1. Co8Si3Ge (space group Pm, No. 6), ferromagnetically ordered: PBEsol V/N 10.5 Å³/atom
2. PbGeSi4N8 (space group I-4, No. 82): PET-OMat-S (machine-learned potential) compression modulus 203 GPa
3. Co15Al4 (space group P4/mmm), -1% biaxial strain in the (001) plane: PBEsol lattice parameter along the a axis 3.510 angstrom, cell parameter along the c axis 17.27 angstrom, ρ_calc 7.743 g/cc, average distance from each atom to its closest neighbor 2.436 angstrom, minimum distance from Al to its nearest neighbors 2.482 angstrom, longest Al–neighbour distance in the first coordination sphere 2.516 angstrom
4. NaH (space group Fm-3m), -2.4% uniaxial strain along [001]: PBE+D3(BJ) V/N 13.0 Å³/atom [expt.: unstrained NaH (Fm-3m): volume = 14.53 Å³/atom (diffraction)]
5. Al4TeSeS2 (space group P3m1, No. 156), (0001) biaxial strain, ε = +1%: PBE+D3(BJ) strain energy 1.631 meV/atom, average in-plane stress (σxx + σyy)/2 (tensile > 0) 1.098 GPa
6. Hf2TiSnS8, sheet, +0.8% biaxial strain in its plane: PBE electron affinity 5.79 eV
7. KBiZr2O6 (space group C2/m), +0.75% biaxial strain in the (010) plane: PBE longest O–neighbour distance in the first coordination sphere 2.108 angstrom, lattice strain perpendicular to the (010) planes -0.525 %
8. chromium disilicide (CrSi2) (space group Fm-3m, No. 225): PBE ρ_calc 3.936 g/cc, average distance from each atom to its closest neighbor 2.456 angstrom, lattice parameter along the a axis 5.673 angstrom, minimum pair distance r_min around Cr sites 2.456 angstrom [expt.: CrSi2 (P6222): density = 4.93 g/cm³ (298 K, experimental, not X-ray)]
9. La2Rh2In (space group P4/mbm, No. 127), using the La2Rh2Cd cell parameters: r²SCAN average distance from each atom to its closest neighbor 2.907 angstrom, average of the 4 shortest interatomic distances from the In site 3.008 angstrom
10. TaRu3 (space group Pm-3m, No. 221): PBEsol V/N 14.3 Å³/atom
11. BaPbNb2O6 (space group P4/mmm): PBEsol ρ_calc 7.814 g/cc, average distance from each atom to its closest neighbor 2.191 angstrom, lattice parameter along the a axis 4.051 angstrom, cell parameter along the c axis 8.111 angstrom, average of the 6 shortest interatomic distances from the Nb site 2.026 angstrom
12. GeSb2S4, sheet, -1.2% in-plane uniaxial strain perpendicular to the shortest lattice vector: HSE06 (remark: doubtful: the step to a band edge, which was taken from another method's bands, may not hold here) ionization potential (IP) 5.17 eV